Computed values

HSE06 predicts that wurtzite GaN with Ca on 8.33% of the cation sites and Ti on 8.33% of the cation sites (stress-free, one quasi-random Ga40Ca4Ti4N48 cell) (remark: not checked against measurements) has a lattice constant a of 3.246 Å and a lattice constant c of 5.209 Å.

PBEsol predicts that layered hexagonal (held flat) GaN with Sc on 33.3% of the cation sites (clamped to the wurtzite phase's (0001) plane at 0% biaxial strain, one quasi-random Ga32Sc16N48 cell) (remark: not checked against measurements) has a lattice constant a of 3.299 Å and a lattice constant c of 4.822 Å.

r2SCAN+rVV10 gives rutile TiO2 with 2 Nd for Ti and 1 O vacancy in 16 formula units (lowest arrangement found, stress-free, space group P1, the ideal rutile cell's axes a ≤ b) (remark: not checked against measurements; the rutile cell is partly reconstructed; the rutile cell can't hold a distortion that may lower it) a lattice constant a of 4.626 Å, a lattice constant b of 4.701 Å, a lattice constant c of 3.087 Å, a volume per formula unit of 33.49 Å³ and a largest deviation of a cell angle from 90° of 3.7 degrees.

HSE06 predicts that wurtzite GaN with Mg on 8.33% of the cation sites and Ge on 8.33% of the cation sites (stress-free, one quasi-random Ga40Mg4Ge4N48 cell) (remark: not checked against measurements) has a lattice constant a of 3.193 Å and a lattice constant c of 5.186 Å.

RPBE gives S-phase MgCuAl2 a lattice constant a of 4.0483 Å, a lattice constant b of 9.3789 Å and a lattice constant c of 7.1884 Å. Measurements on it find a = 4.012, b = 9.265, c = 7.124 Å (diffraction, on the paper's own axes).

PBEsol predicts that the Ruddlesden-Popper form of Sr5Ti4O13 ((001) film at +1% biaxial strain, space group Cmc21, the ideal Ruddlesden-Popper cell's axes a ≤ b) (remark: not checked against measurements; its symmetry isn't settled) has a lattice constant a of 3.925 Å, a lattice constant b of 3.925 Å, a lattice constant c of 35.536 Å, a volume per formula unit of 273.67 Å³ and a mean bond angle at the anions that join octahedra of 173.2 degrees.

LDA gives B3-type Ga0.75Sc0.25N with B at 12.5% cation-site occupancy (stress-free, Ga30Sc12B6N48 SQS supercell, one configuration) (remark: not checked against measurements) a lattice constant a of 4.453 Å.

PBEsol predicts that cubic (zinc blende) AlN with 2.08% cation substitution by Zn and 2.08% anion substitution by O (stress-free, Al47ZnN47O SQS supercell, one configuration) (remark: not checked against measurements) has a lattice constant a of 4.380 Å.

LDA predicts that wurtzite Al0.67Sc0.33N with Ca on 4.17% of the cation sites and Si on 4.17% of the cation sites (stress-free, one quasi-random Al28Sc16Si2Ca2N48 cell) (remark: not checked against measurements) has a lattice constant a of 3.260 Å and a lattice constant c of 4.961 Å.

PBEsol gives rock salt Al0.67Sc0.33N with In on 16.7% of the cation sites (stress-free, one quasi-random Al24Sc16In8N48 cell) (remark: not checked against measurements) a lattice constant a of 4.320 Å.

LDA gives TiO2 (anatase, 16 f.u.) with La on 1 of the Ti sites and F on 1 of the O sites (stress-free Pm cell, most stable ordering found, in the frame of the ideal anatase cell with a ≤ b) (remark: not checked against measurements) a lattice constant a of 3.750 Å, a lattice constant b of 3.752 Å, a lattice constant c of 9.917 Å, a volume per formula unit of 34.89 Å³ and a largest deviation of a cell angle from 90° of 0.2 degrees.

LDA predicts that Al0.67Sc0.33N (wurtzite, compensated vacancies, cation sites 2.08% vacant, N sites 2.08% vacant) (stress-free, Al31Sc16N47 SQS supercell, one configuration) has a lattice constant a of 3.264 Å and a lattice constant c of 4.873 Å.

r2SCAN gives Hf-substituted wurtzite ZnO (cation-site fraction 2.08%) with compensating cation vacancies (cation-site fraction 2.08%) (stress-free, Zn46HfO48 SQS supercell, one configuration) (remark: not checked against measurements) a lattice constant a of 3.249 Å and a lattice constant c of 5.198 Å.

LDA gives Ga-substituted AlN in the layered hexagonal phase, kept flat, with Ga at 33.3% cation-site occupancy (stress-free, Al32Ga16N48 SQS supercell, one configuration) a lattice constant a of 3.278 Å and a lattice constant c of 4.285 Å.

r2SCAN+rVV10 predicts that wurtzite GaN with Mg on 8.33% of the cation sites and Hf on 8.33% of the cation sites (stress-free, one quasi-random Ga40Mg4Hf4N48 cell) (remark: not checked against measurements) has a lattice constant a of 3.229 Å and a lattice constant c of 5.189 Å.

RPBE predicts that Ge [Fd-3m, cubic] (at a constant hydrostatic tensile stress of 2 GPa) has a lattice constant a of 5.899 Å.

r2SCAN+rVV10 gives layered hexagonal phase of AlN containing magnesium at 8.33% and tantalum at 4.17% of the cation sites, constrained to stay flat (stress-free, Al42Mg4Ta2N48 SQS supercell, one configuration) (remark: not checked against measurements) a lattice constant a of 3.327 Å and a lattice constant c of 4.168 Å.

r2SCAN+rVV10 predicts that wurtzite-type AlN with zinc substituted on 8.33% and silicon on 8.33% of the cation sites (stress-free, Al40Zn4Si4N48 SQS supercell, one configuration) (remark: not checked against measurements) has a lattice constant a of 3.101 Å and a lattice constant c of 4.988 Å.

RPBE predicts that L10 HgPd has a lattice constant a of 3.112 Å and a lattice constant c of 3.847 Å. When HgPd (P4/mmm) is measured, a = 3.02, c = 3.706 Å (potarite, tetragonal).

r2SCAN predicts that Lu-doped wurtzite GaN with Lu on 8.33% of cation sites ((0001) growth plane, +3% biaxial strain, disorder represented by a single quasi-random Ga44Lu4N48 supercell) (remark: not checked against measurements) has a lattice constant a of 3.325 Å and a lattice constant c of 5.119 Å.

r2SCAN predicts that polar orthorhombic Hf0.5Zr0.5O2 with Ge substituting for 6.25% of the cations ((111) growth plane, -1% biaxial strain, disorder represented by a single quasi-random Hf15Zr15Ge2O64 supercell) (remark: not checked against measurements) has a lattice constant a of 5.286 Å, a lattice constant b of 5.006 Å and a lattice constant c of 5.046 Å.

PBEsol gives orthorhombic Pca2₁ ZrO2 with Ce on 6.25% of cation sites, the dopants ordered in consecutive neighbouring cation planes perpendicular to the polar phase's b axis (relaxed lattice, Zr30Ce2O64 simulation cell) a lattice constant a of 5.274 Å, a lattice constant b of 5.077 Å and a lattice constant c of 5.096 Å.

LDA gives B-substituted GaN in the layered hexagonal phase, kept flat, with B at 8.33% cation-site occupancy (stress-free, Ga44B4N48 SQS supercell, one configuration) (remark: not checked against measurements) a lattice constant a of 3.189 Å and a lattice constant c of 4.883 Å.

r2SCAN gives wurtzite-type GaN with calcium substituted on 8.33% and titanium on 8.33% of the cation sites ((0001) growth plane, -2% biaxial strain, disorder represented by a single quasi-random Ga40Ca4Ti4N48 supercell) (remark: not checked against measurements) a lattice constant a of 3.181 Å and a lattice constant c of 5.288 Å.